DFT results

Y2MgGeS6 (space group P-6m2, #187) / PBE / lattice constant a: 4.233 Å / lattice constant c: 15.28 Å / density: 3.271 g/cm³ / mean distance to the nearest neighbour: 2.526 Å / shortest distance from Ge to its first shell of neighbours: 2.406 Å / longest distance from Ge to its first shell of neighbours: 2.444 Å
RuGe (space group Pm-3m, #221) / PET-OMat-S (machine-learned potential) / longitudinal speed of sound in a polycrystal: 5.298 km/s / transverse speed of sound in a polycrystal: 2.542 km/s / elastic Debye temperature: 353.2 K
ordered PbSe0.5Te0.5 (space group R-3m, #166), 2 GPa / PBEsol / volume: 29.6 Å³/atom
AlGaInAs3 (space group Cm, #8), -0.5% uniaxial strain parallel to [001] / PBEsol / lattice constant a: 13.62 Å / lattice constant b: 4.111 Å / lattice constant c: 5.780 Å / density: 4.945 g/cm³ / mean distance to the nearest neighbour: 2.478 Å / shortest distance from As to its first shell of neighbours: 2.448 Å
NiFe2Ru (space group P4/mmm, #123) / SCAN / net magnetic moment: 2.01 μB/atom
PdAg2Br4 (space group P4/mmm, #123) / PBEsol / formation energy: -0.31 eV/atom
1T-TaSe2 / rev-vdW-DF2 / volume: 21.8 Å³/atom; vs observed: TaSe2 (P63/mmc): volume 21.58 Å³/atom (diffraction)
In4Sb3P (space group P-43m) / PBEsol / Vickers hardness (empirical estimate): 3.388 GPa / longitudinal speed of sound in a polycrystal: 3.743 km/s / transverse speed of sound in a polycrystal: 2.015 km/s / elastic Debye temperature: 210.7 K
SnCoTb (space group Pnma, #62) / PBE (remark: 4f levels left out) / computed gap between filled and empty bands at the mesh's k-points, which can be wider than the band gap (0 if under 0.1 eV): 0.00 eV
NiPtCoFe5 (space group P4/mmm, #123) / PBEsol / density of states within about 0.2 eV of the Fermi level: 1.009 states/eV per atom / spin polarisation near the Fermi level: -40.72 % / largest spin moment on one atom: 2.587 μB
ordered Sn0.5Ge0.5Te (space group R3m, #160), ε_biax = +2% in the (0001) plane, all other strains zero / PBEsol / energy relative to the unstrained cell: 7.228 meV/atom / mean in-plane stress, positive in tension: 2.011 GPa
VTaO5 (space group Pmn2_1, #31), (010)-plane biaxial strain: +0.8% / r²SCAN+D3(BJ) / energy relative to the unstrained cell: 1.877 meV/atom / mean in-plane stress, positive in tension: 2.854 GPa
ordered Hf0.75Zr0.25O2 (space group Pmm2, #25), (100)-plane biaxial strain: +1.5% / PBEsol / lattice constant a: 3.520 Å / lattice constant b: 7.227 Å / lattice constant c: 5.219 Å / density: 9.437 g/cm³ / mean distance to the nearest neighbour: 2.054 Å / shortest distance from Zr to its first shell of neighbours: 2.056 Å
Ti2MoZrSi4 (space group Pmmm, #47) / PBE / volume: 15.6 Å³/atom
Sn2Nb (space group Fddd, #70), +1% uniaxial strain parallel to [010] / LDA / volume: 21.5 Å³/atom; vs observed: unstrained Sn2Nb (Fddd): volume 22.19 Å³/atom (diffraction)
AuLi4F5 (space group R-3m, #166) / PBE / volume: 9.6 Å³/atom
hcp Pt (space group P6_3/mmc, #194) / SevenNet-0 (machine-learned potential) / lowest optical phonon at the zone centre (negative if imaginary): 56.03 cm⁻¹
Ni2PdPtSi4 (space group Pm, #6), (001)-plane biaxial strain: -1% / PBEsol / density of states within about 0.2 eV of the Fermi level: 0.312 states/eV per atom
ordered LiTa0.5Nb0.5O3 (space group C2, #5), (100)-plane biaxial strain: -1% / LDA / computed smallest direct gap: 3.639 eV
Sc5AlN6 (space group P2/m), -2% uniaxial strain along [001] / PBEsol / volume: 10.6 Å³/atom
ordered In0.2Ga0.4Al0.4P (space group R3m, #160) / PET-MAD-S 1.6 (machine-learned potential) / elastic constant C44: 38.26 GPa / Poisson's ratio (Hill average): 0.259 / Vickers hardness (empirical estimate): 6.585 GPa / longitudinal speed of sound in a polycrystal: 6.111 km/s / transverse speed of sound in a polycrystal: 3.485 km/s / elastic Debye temperature: 415.2 K
WRu3O8 (space group Cmmm) / PBEsol / volume: 10.6 Å³/atom
Zn4Mg2SSe5 (space group P3m1, #156), (0001)-plane biaxial strain: -0.8% / PW91 / energy relative to the unstrained cell: 1.162 meV/atom / mean in-plane stress, positive in tension: -0.866 GPa
ordered CdS0.5Se0.25Te0.25 (space group P3m1, #156), P3m1 chemical order, 30% hetero-pairs / r²SCAN+D3(BJ) (remark: doubtful: it includes the strain energy of another functional's geometry) / formation energy: -0.69 eV/atom